First-principles data

## Cu2HgI4 (P-42m), neutral I vacancy, 28-atom cell
r²SCAN results
calculated largest energy gap near the Fermi level: 0.869 eV
calculated energy separation between the highest filled and lowest empty states: 0.000 eV
experiment: Cu2HgI4 (I-42m): band gap 1.96 eV (film, optical measurement)

## AlGaPd (I4mm), (100)-oriented surface, 6.7 Å film
GGA-PBEsol results
E<sub>surf</sub>: 1.3 J/m^2